Computed values

Within BLYP, cubic ZrO2 is found to have a volume of 11.5 A^3/atom. In the lab, it shows a volume of 10.99 Å³/atom (diffraction).

Within r2SCAN0, BSb in #216 is found to have a volume of 17.7 A^3/atom.

hexagonal Fe2P was studied in r2SCAN+D4, where its volume equals 10.9 A^3/atom. As measured, it has a volume of 11.46 Å³/atom (diffraction).

the bismuth molybdenum oxide Bi2Mo3O12 in #14 was studied in HSE06+D3 (remark: D3 may have made this false), where its volume equals 13.8 A^3/atom. Experimentally, it has a volume of 14.13 Å³/atom (296 K, diffraction).

Within MS2, SiI4 in Pa-3 is found to have a volume of 49.0 A^3/atom. Experimentally, it has a volume of 42.98 Å³/atom (diffraction).

Within r2SCAN+D4, CsDyZnTe3 in Cmcm is found to have a volume of 36.0 A^3/atom. In experiments on it, the volume is 35.46 Å³/atom (153 K, diffraction).

intermetallic NdPt2 in #227 was studied in r2SCAN+D4, where its volume equals 19.3 A^3/atom. As measured, NdPt2 (Fd-3m) has a volume of 18.98 Å³/atom (diffraction).

TiB in Pnma was studied in optB86b-vdW, where its volume equals 10.5 A^3/atom. Measurements on it find a volume of 10.67 Å³/atom (diffraction).